DFT results

* tetragonal strontium hafnium oxide [I4/mcm]: LDA calculated E_g^dir 4.099 eV; vs expt.: SrHfO3 (Pnma): band gap = 6.1 eV (film, spectroscopic ellipsometry)
* C22H14N2 [P21/c]: SCC-DFTB+LJ (tight binding) calculated energy gap 2.6 eV